| compound | space group | theory | atomic volume [Å^3/atom] | expt. |
|---|---|---|---|---|
| CaZn3Al | I4mm | DFT-r2SCAN | 19.1 | - |
| monoclinic HfIr3Ge4 (hafnium iridium germanide) | Pm, monoclinic | DFT-r2SCAN | 16.6 | - |
| SrLa7 | Immm | DFT-r2SCAN | 39.5 | - |
| monoclinic ordered In0.25Al0.75Sb | Cm, monoclinic | DFT-PBEsol | 30.6 | - |
| hexagonal Zn3Se2Te | P63mc, hexagonal | Stillinger-Weber (force field) | 24.7 | - |
| rhombohedral iron(III) oxide (Fe2O3) | R-3c, rhombohedral | DFT-PBEsol | 8.5 | Fe2O3 (C2/c): volume 10.07 Å³/atom (293 K, diffraction) |
| Nb2Al3Pt3 | Pmmn | BEEF-vdW | 16.0 | - |
| tetragonal W3GeSi5 | I4mm, tetragonal | PET-MAD-S 1.6 (machine-learned potential) | 13.6 | - |
| triclinic Y2CBrCl | P1, triclinic | HSE06+D3 | 23.1 | - |
| monoclinic copper(II) hexafluorozirconate (CuZrF6) | C2/m, monoclinic | DFT-r2SCAN | 15.9 | - |
| Sr2PdGa10 | I4/mmm | PET-OMAD-S (machine-learned potential) | 19.7 | - |
| hexagonal Mg2NiSi (magnesium nickel silicide) | P63/mmc, hexagonal | PET-OMat-S (machine-learned potential) | 15.9 | - |